Computed values

1. ScSbTe$_3$ (space group Cc, #9): PBE ρ$_{calc}$ 5.239 g cm⁻³, mean NN distance 2.917 angstrom, unit cell dimension a 14.26 angstrom, unit-cell parameter b 7.171 angstrom, c 7.672 angstrom, conventional unit-cell parameter β 117.4 °
2. GeSi$_2$ (space group P3m1, #156), under uniaxial strain of -1% in the [0001] direction: HSE06@PBE calculated minimum direct band gap 1.749 eV
3. rosiaite-type NiSb2O6 (space group P-31m): r2SCAN+rVV10 elastic constant C$_{44}$ 65.95 GPa, maximum local spin moment 1.731 μB, Voigt-Reuss-Hill Poisson ratio ν$_{VRH}$ 0.292, polycrystalline longitudinal sound velocity 6.314 km/s, v$_t$ (polycrystal) 3.422 km/s, elastic Debye temperature θ$_D$ 507.3 K; vs expt.: NiSb2O6 (P42/mnm): ordered moment 1.6 μB (for Ni, 1.5 K, neutron powder diffraction)
4. IrRu$_3$O$_8$ (space group C2/m, #12): GFN1-xTB (tight binding) K$_0$ 172 GPa
5. HgCdTe$_2$ (space group P3m1, #156), (0001) in-plane biaxial strain of -2%: LDA volume per atom 33.0 Å³/atom
6. Cs2Zn2Cl3Br3 (space group P-6m2), +2.4% biaxial strain in the (10-10) plane: PBE0@PBE calculated minimum direct band gap 5.362 eV
7. Ag$_2$KBN$_2$ (space group I4/mmm, #139): PBE (remark: doubtful) density of states N(E) averaged over approximately E$_F$ ± 0.2 eV 0.076 states/eV per atom
8. germanium dioxide (GeO$_2$) (space group C222$_1$, #20): PBE formation enthalpy -1.56 eV per atom; vs expt.: GeO2 (phase not stated): formation enthalpy -580 kJ/mol, or -2.004 eV/atom (298 K)
9. strontium orthoplumbate (Sr$_2$PbO$_4$) (space group I4/mmm, #139), 4 GPa: PET-OMat-S (machine-learned potential) elastic constant C$_{44}$ 52.57 GPa, Voigt-Reuss-Hill Poisson ratio ν$_{VRH}$ 0.286, polycrystalline longitudinal sound velocity 5.325 km/s, v$_t$ (polycrystal) 2.916 km/s, elastic Debye temperature θ$_D$ 382.9 K
10. Al$_4$In$_3$P$_3$As$_4$ (space group R3m, #160): r²SCAN formation enthalpy -0.52 eV per atom
11. CrTi$_4$N$_5$ (space group R-3m, #166): PBE volume per atom 9.4 Å³/atom
12. PtTi$_2$Se$_2$Te$_4$ (space group P3m1, #156), under uniaxial strain of -1.5% in the [11-20] direction: optB88-vdW density of states N(E) averaged over approximately E$_F$ ± 0.2 eV 0.453 states/eV per atom
13. InSc$_2$N$_3$ (space group I4/mmm, #139), (001) in-plane biaxial strain of -1.5%: PET-MAD-S 1.6 (machine-learned potential) E(ε) − E(0) 6.459 meV per atom, mean in-plane stress σ$_∥$ (positive = tensile) -6.099 GPa
14. In$_4$YN$_5$ (space group I4/m, #87), (001) plane strained biaxially by +1.5%, remaining dimensions unchanged: PBEsol direction-averaged hole mass m$_h$ (harmonic mean) 0.553 mₑ, E(ε) − E(0) 6.831 meV per atom, mean in-plane stress σ$_∥$ (positive = tensile) 5.664 GPa
15. Al$_3$Zr$_2$C$_4$ (space group P6$_3$/mmc, #194), +4.5% shear deformation between [0001] and [11-20]: PBEsol calculated band-gap energy 0.00 eV
16. cubic perovskite lead hafnate, 5 GPa: PBEsol K$_0$ 198 GPa; vs expt.: PbHfO3 (orthorhombic perovskite, Pbam) at ambient pressure: bulk modulus 142 GPa